DFT results

[r2SCAN+rVV10] Sr6Au2NS [P2_1/c]: calculated energy band gap = 0.00 eV
[HSE] Ba2MnAs2 [Ibam]: calculated energy band gap = 1.23 eV
[HSE] SrRh2 [P6_3/mmc]: calculated energy band gap = 0.00 eV; vs measured: SrRh2 (Fd-3m): band gap = 0 eV (a metal, no gap)
[r²SCAN] Ti2TaIr3 [Pmma]: calculated energy band gap = 0.00 eV
[r²SCAN] Na4US5 [I4/m]: calculated energy band gap = 1.08 eV
[HSE] Zn4As2Se [Cmcm]: calculated energy band gap = 1.12 eV
[r2SCAN+rVV10] RbNaTaCl6 [P-31c]: calculated energy band gap = 0.40 eV
[HSE] RbMnCr2O8 [P-1]: calculated energy band gap = 2.60 eV
[r2SCAN+U] KNa2UBr6 [R3]: calculated energy band gap = 2.64 eV
[HSE] GeNbTe [P4/nmm]: calculated energy band gap = 0.00 eV
[HSE] BaY2CrN4 [Cmcm]: calculated energy band gap = 0.80 eV
[r²SCAN] TlRa2Ca3Cu4O11 [Pmm2]: calculated energy band gap = 0.00 eV
[HSE] Eu3SbO7 [Cmcm]: calculated energy band gap = 2.83 eV
[HSE] Na2Cu2Se3 [C2/m]: calculated energy band gap = 0.00 eV
[HSE] KNBr [C2/m]: calculated energy band gap = 5.36 eV
[HSE] C18H26N4O10S2 [P-1]: calculated energy band gap = 3.98 eV